Simulation summary

When PdCuSi₂O₆ (space group No. 53) is calculated with r²SCAN+U+rVV10, the net magnetization is 0.00 μ_B/atom.
When the (116) surface plane of AlCo₄Mn₃ (space group No. 139) is calculated with r2SCAN meta-GGA, the surface energy σ is 2.42 J m⁻².
When Bi2O3 (space group P-1) is calculated with r²SCAN+D4, the atomic volume is 17.3 A^3/atom. In experiments on Bi2O3 (P-421c), the volume is 16.88 Å³/atom (diffraction).
When rhombohedral LaGaO3 (space group R-3c) is calculated with r²SCAN+U, the net magnetization is 0.00 μ_B/atom.
We ran HSEsol on Al₃Be₂Cu₅Y₂ (space group No. 12) and found that its density ρ is 5.60 g/cm^3 and its formation energy ΔEcp relative to the most competing phases is 14 meV per atom.
We ran r2SCAN meta-GGA on Mo₃Ca₂O₈ (space group No. 186) and found that its theoretical Eg (direct) is 1.76 eV and its theoretical band gap including spin-orbit coupling is 1.76 eV.
We ran r2SCAN meta-GGA on the (210) surface plane of SnClF₃ (space group No. 88) and found that its surface energy σ is 0.14 J m⁻².
We ran GGA-PBEsol on Nb₂Hf₂NaGe₂O (space group No. 129) and found that its atomic volume is 17.4 A^3/atom.